DFT results

| compound | space group | system | functional | remark | result | experiment |
|---|---|---|---|---|---|---|
| Ca3SiN | Pm-3m, #221 | - | LDA | - | atomic volume 20.6 Å^3/atom | - |
| RbYS2 | R-3m, #166 | neutral sulfur monovacancy, simulation box of 28 atoms | optB88-vdW | doubtful | total spin magnetic moment of the cell 0.260 μB; largest single-site spin moment (m_max) 0.076 μB | - |
| VW2Si6 | Immm, #71 | - | r2SCAN | doubtful: it includes the strain energy of another functional's geometry | formation enthalpy -0.34 eV per atom | - |
| Li2ScBiS4 | C2/m, #12 | (010) face, 7.6 Å slab | LDA | doubtful: it includes the strain energy of another functional's geometry | surface energy per unit area 0.78 J m-2 | - |
| fluorite-type CoSi2 | Fm-3m, #225 | - | r2SCAN | - | atomic volume 12.5 Å^3/atom | volume = 12.87 Å³/atom (diffraction) |
| DyMn2Si2 | I4/mmm, #139 | (100) face, 3.9 Å slab | PBEsol | - | spin polarization near the Fermi level -64.88 %; largest single-site spin moment (m_max) 4.640 μB | - |
| ScGaO3 | C2/m, #12 | - | MACE-MPA-0 (machine-learned potential) | - | atomic volume 12.1 Å^3/atom | - |
| anatase-type ZrO2 | I41/amd | (001) surface, 5.4 Å film | PBE | - | surface energy per unit area 1.09 J m-2 | ZrO2 (monoclinic, P21/c): mean surface energy = 2.9 J/m² (surface enthalpy, hydrated surface, averaged over facets, calorimetry on nanoparticles) |